- C10H16N2S2 in P-1, at 1 GPa: r²SCAN+D3(BJ) (remark: doubtful: two programs disagree under rVV10) electron effective mass 2.27 m0
- PdTe in Fm-3m: WC cell volume per atom 20.9 Å³/atom [lab value: PdTe (P63/mmc): volume = 21.17 Å³/atom (diffraction)]
- Br6NbV in P-31m, No. 162, fixed NbVI6 cell: MS0 net spin moment 0.25 μB/atom
- Co5MoRuTa in P4/mmm, No. 123: MGGAC (remark: doubtful: a missing or small moment may come from starting with too little spin, or none) N(E) within ~0.2 eV of EF 0.644 states/eV per atom
- LaNi2S4 in I41/a, No. 88: r²SCAN stiffness matrix element C11 96.11 GPa, stiffness matrix element C12 54.74 GPa, stiffness matrix element C13 68.25 GPa, stiffness matrix element C33 208.2 GPa, stiffness matrix element C44 19.21 GPa, highest spin magnetic moment among all atomic sites 0.446 μB
- AgBa2CoN2 in Pmmm, No. 47: r²SCAN cell volume per atom 20.6 Å³/atom
- V5Pt3 in P-4m2: r²SCAN cell volume per atom 14.0 Å³/atom
- HfNi3P4PdZr2 in Pm, No. 6: BEEF-vdW N(E) within ~0.4 eV of EF 0.337 states/eV per atom
- MnCo3Pt2Ni2 in P-4m2, at 16 GPa: r²SCAN N(E) within ~0.2 eV of EF 0.541 states/eV per atom, spin polarization near EF -49.40 %, highest spin magnetic moment among all atomic sites 3.631 μB
- Al4As3Ga2Sb3 in P3m1, No. 156: DFT-LDA enthalpy of formation -0.25 eV atom⁻¹
- F2I2Os in Cmmm, No. 65: PBE0 calculated VBM–CBM gap 2.56 eV
- In5Ni in P4/mmm, No. 123: HSE calculated VBM–CBM gap 0.00 eV
- CsK2MnSe4 in I-42m, No. 121: r²SCAN enthalpy of formation -0.97 eV atom⁻¹
- Pt2S6V in C2/m, No. 12: DFT-LDA net spin moment 0.11 μB/atom
- Au4Ti in Pnma, No. 62, (001) in-plane biaxial strain of -0.75%: r²SCAN largest Au–ligand distance in the first coordination shell 2.982 Å, strain along the (001) plane normal 0.725 %
- Cd2S7Sn5 in R3m, No. 160: GGA-PBEsol cell volume per atom 29.4 Å³/atom